formula, symmetry, case, measured, theory, remark, E_vac − E_CBM [eV]
InScO3, P3m1, "(11-20) surface, 10.1 Å film", -, r²SCAN, -, 2.34
Pb₂SSe, P3m1, "(112̄0) face, 6.3 Å film", -, LDA, -, 4.44
ferroelectric NbLiO₃, -, "(112̄0) face, 10.3 Å film", NbLiO3 (R3c): electron affinity = 1.5 eV, GGA-PBEsol, -, 3.86
β-Ag2Te, P21/c, "(010) surface, 9.1 Å film", -, GGA-PBE, -, 4.13
SnMgAs₂, -, "(112̄0)-oriented slab, about 9 Å thick (on the ordered crystal's own axes)", -, GGA-PBE, -, 4.52
rock salt CaTe, Fm3̄m, "(001) face, 18.9 Å film", CaTe (Fm-3m): electron affinity = 3.53 eV (temperature dependence of conductivity and thermionic emission), WC, -, 2.78
W2S3Se, Cm, "sheet, 1 layer", -, LDA, -, 3.92
InBP2, R3m, "(11-20) surface, 3.6 Å film", -, GGA-PBEsol, -, 4.23
Al₂S₃, R3̄c, "(101̄0) face, 3.5 Å film", -, r²SCAN, -, 3.07
W₄SeS₇, R3m, "2D sheet, 2 layers", -, rev-vdW-DF2, doubtful, 3.98
In₃Ga₂As₅, R3m, "(112̄0) face, 4.2 Å film", -, r²SCAN, -, 3.56
SnHfO₄, Cmmm, "(100) face, 6.8 Å film", -, GGA-PBE, -, 5.99